Compound & Symmetry & Method & Volume [Å³ per atom] & measured \\
\hline
Rb2U2ZrS6 & C2/m & r²SCAN+rVV10 & 28.8 & - \\
RhPtIn & P63/mmc & r²SCAN & 16.2 & - \\
orthorhombic CsDy$_{2}$Ag$_{3}$Te$_{5}$ & Cmcm, no. 63 & r²SCAN+rVV10 & 30.8 & volume 30.92 Å³/atom (293 K, diffraction) \\
tetragonal ordered Rb$_{1.5}$K$_{0.5}$S & P$\bar{4}$m2, no. 115 & r²SCAN+rVV10 & 37.0 & - \\